- MoGdO₄ in I4₁/amd, no. 141: PBEsol+U density of states within about 0.4 eV of the Fermi level 0.512 states/eV per atom, spin polarisation near the Fermi level 61.17 %, largest spin moment on one atom 6.885 μB
- InYOTe₂ in P4/nmm, no. 129: HSE06 computed band gap 0.00 eV
- ZnMnBa₂O₂SeS in P3m1, no. 156: r2SCAN hole mass (harmonic mean over directions) 0.557 m_e, largest spin moment on one atom 4.373 μB
- ZnTe (zinc telluride) in P6₄22, no. 181: HSE06 computed smallest direct gap 1.293 eV; vs lab value: ZnTe (F-43m): band gap 2.3 eV (300 K)
- Ag₄SiGeS₆ in P1, no. 1, uniaxially strained by -1% along [100]: HSE06 computed band gap 2.07 eV
- ZrAu₃NaTe₄ in P4̄2m, no. 111, (100)-plane biaxial strain: -2.4%: mTASK hole mass (harmonic mean over directions) 0.541 m_e
- InNi₅P in P4/mmm, no. 123: HSE12s+SOC density of states within about 0.2 eV of the Fermi level 0.132 states/eV per atom
- Al₂CuCo in Cmme, no. 67: PBEsol elastic Debye temperature 567.5 K
- ordered Cs₀.₅K₂.₅As in P3m1, no. 156: PBEsol (remark: without LO-TO splitting) highest zone-center phonon 135 cm⁻¹
- Ru₂Fe in I4/mmm, no. 139: WC density of states within about 0.4 eV of the Fermi level 1.088 states/eV per atom, largest spin moment on one atom 1.874 μB
- Nb7C2N5 in Immm, Immm order with 48% unlike pairs: r2SCAN formation energy -1.05 eV per atom
- CdHgSeTe in Fmm2, no. 42: PBEsol volume 31.4 Å³ per atom
- Co₅Ir₂Ru₃ in P3m1, no. 156: r2SCAN density of states within about 0.2 eV of the Fermi level 0.867 states/eV per atom, spin polarisation near the Fermi level -30.20 %, largest spin moment on one atom 2.073 μB
- tetragonal zinc orthotitanate, (001)-plane biaxial strain: +1.5%: HSE06 computed band gap 4.28 eV; vs lab value: unstrained Zn2TiO4 (cubic inverse spinel, Fd-3m): optical gap 3.44 eV (direct Tauc plot, phase assigned within multiphase powder, diffuse reflectance Tauc plot)
- ZrCaTeO₆ in P312, no. 149: PBEsol shear modulus (Hill average) 46.90 GPa, Young's modulus (Hill average) 121.6 GPa, elastic constant C11 226.9 GPa, elastic constant C12 116.2 GPa, elastic constant C13 54.45 GPa
- cubic cadmium sulfide in F4̄3m, no. 216: r2SCAN volume 25.4 Å³ per atom; vs lab value: volume 24.81 Å³/atom (diffraction)
- Nb2SSeTe2 in P3m1, -0.5% biaxial strain in the (0001) plane: r2SCAN+rVV10 strain normal to the (0001) plane 0.192 %
- HgAg₂Br₂I₂ in P1, no. 1: PET-OMat-S (machine-learned potential) bulk modulus 10 GPa
- C₇H₆Bi₂ in P2₁, no. 4: LDA (remark: doubtful) electron effective mass 2.26 electron masses
- Li₄Au in I4/m, no. 87: LDA elastic constant C33 58.99 GPa, elastic constant C44 26.92 GPa, Poisson's ratio (Hill average) 0.315, longitudinal speed of sound in a polycrystal 3.477 km/s, transverse speed of sound in a polycrystal 1.806 km/s, elastic Debye temperature 246.9 K
- CoGa2SSe3 in P1: PBEsol+SOC (remark: not the ground state) largest spin moment on one atom 2.222 μB, largest orbital moment on one atom, in size 0.168 μB
- TlScTe₃ in Cmc2₁, no. 36: r2SCAN+D3(BJ) formation energy -0.75 eV per atom
- Cd₅S₂SeTe₂ in Cm, no. 8: HSE06 lattice constant a 14.56 Å, lattice constant b 4.393 Å, lattice constant c 10.76 Å, density 5.341 g/cm³, mean distance to the nearest neighbour 2.623 Å, β of the conventional cell 119.8 °
- TiPtGeSi in P4mm, no. 99: LDA volume 14.8 Å³ per atom
- ZnIr₂Mn in R3̄m, no. 166: r2SCAN formation energy -0.35 eV per atom
- ordered Mg₀.₂Cd₀.₈Se in I4̄, no. 82: PET-OMAD-S (machine-learned potential) lowest optical phonon at the zone centre (negative if imaginary) 44.96 cm⁻¹
- C₂₆H₁₂Br₄GaS₁₄ in P2₁/m, no. 11, (001) plane strained biaxially by +1.6%, remaining dimensions unchanged: SOGGA density of states within about 0.4 eV of the Fermi level 0.058 states/eV per atom
- Zn₅NiTi in P4/mmm, no. 123, (001)-plane biaxial strain: +2.4%: MS1 density of states within about 0.2 eV of the Fermi level 0.373 states/eV per atom
- rhombohedral LaAlO3 in R-3c: WC formation energy -3.40 eV per atom; vs lab value: formation enthalpy -1801.6 kJ/mol (perovskite, 298 K)
- MnSnS3 in P21/m, spins alternating (010) planes: HSEsol computed smallest direct gap 0.200 eV, largest spin moment on one atom 4.264 μB
- La2Sc4As2S in Cm, -1.6% biaxial strain in the (001) plane: r2SCAN lattice constant a 12.23 Å, lattice constant b 3.807 Å, lattice constant c 9.204 Å, density 4.964 g/cm³, mean distance to the nearest neighbour 2.710 Å, shortest distance from Sc to its first shell of neighbours 2.542 Å
- α-molybdenum digermanide: PBEsol volume 15.5 Å³ per atom; vs lab value: volume 15.65 Å³/atom (diffraction)